formula  symmetry  system  lab value  functional  mean atomic volume [Å3/atom]
W-Mo compound W4Mo  No. 12  -  -  PET-OMat-S (machine-learned potential)  16.1
monoclinic Gd2O3  No. 12  -1.2% biaxial strain in the (001) plane  unstrained Gd2O3 (Ia-3): volume 15.70 Å³/atom (diffraction)  PBEsol  13.9
lithium silver chloride (LiAg3Cl4)  No. 215  -  -  PBE  25.9
Ge2Sn3Si3  No. 160  at 0.5 GPa  -  GFN1-xTB (tight binding)  26.3
indium gallium phosphide (In2GaP3)  No. 36  -  -  PBE  24.4
CaTaO3  I4/mcm  -  -  SevenNet-l3i5 (machine-learned potential)  12.6
Zr3CN2  No. 12  +2% uniaxial strain along [100]  -  PBE  12.6
zirconium molybdenum chromium nitride (Zr3Mo4CrN8)  No. 156  -1.6% uniaxial strain along [0001]  -  PET-OMat-S (machine-learned potential)  10.8
aluminum oxide (Al2O3)  No. 160  -1.2% uniaxial strain along [0001]  unstrained Al2O3 (R-3c): volume 8.47 Å³/atom (diffraction)  PET-MAD-S 1.6+D3(BJ) (machine-learned potential)  8.9
Ta3Si5  P4/mmm  at 10 GPa  -  PBEsol  14.1
4H-SiC  -  -  SiC (R3m): volume 10.33 Å³/atom (diffraction)  CHGNet 0.3.0+D3(BJ) (machine-learned potential)  10.3
LiSnV2F9  C2/c  -  -  PBE+U  14.0
Fe-Co-Pt-Pd compound Fe9CoPtPd  No. 6  -  -  PBEsol  12.0
Pb3C2Ge  No. 156  at 2 GPa  -  PET-OMat-S (machine-learned potential)  22.7
RuNiSi4  R-3m  at 10 GPa  -  PET-OMat-S (machine-learned potential)  13.5
Cs2TiWCl6  P-3m1  -  -  PET-MAD-S 1.6 (machine-learned potential)  26.6
GeBi4Te7  No. 164  -0.75% uniaxial strain along [1-100]  -  GFN1-xTB (tight binding)  28.8
rhombohedral K2Sn2O3  -  -  volume 21.28 Å³/atom (diffraction)  SevenNet-0 (machine-learned potential)  22.6
titanium tin nitride (Ti5SnN6)  No. 12  -  -  r2SCAN  10.1
B33 HfNi  No. 63  -  -  PBEsol  15.6
Zn4Se2STe  No. 6  +1.5% biaxial strain in the (010) plane  -  Stillinger-Weber (force field)  24.0
tungsten oxide (WO3)  No. 113  -  WO3 (P21/c): volume 13.24 Å³/atom (diffraction)  PET-MAD-S 1.6 (machine-learned potential)  13.9
In2GaN2Sb  No. 156  -  -  PBEsol  18.4
rubidium potassium calcium fluoride (RbKCa2F6)  No. 225  +2% uniaxial strain along [001]  -  r2SCAN  17.8
ZrVTa2Ti2C6  No. 156  -1% biaxial strain in the (0001) plane  -  PET-OMAD-S (machine-learned potential)  10.4
Sn4C3Ge  No. 156  -  -  optB88-vdW  20.0
2H-WSe2  No. 194  +2.4% biaxial strain in the (0001) plane  unstrained WSe2 (P63/mmc): volume 20.15 Å³/atom (diffraction)  r2SCAN+rVV10  21.5
Pd-Au-Al compound PdAuAl4  No. 166  at 5 GPa  -  PBE  17.3
ruthenium cobalt silicide (RuCo3Si4)  No. 146  +1% biaxial strain in the (0001) plane  -  PBEsol  11.4
B2 PdCu  No. 221  -  volume 13.34 Å³/atom (diffraction)  PBEsol  13.1
InB3N2As2  No. 25  -  -  LDA  13.9
WMo2Si6  C222  +1.6% uniaxial strain along [010]  -  PBEsol  13.4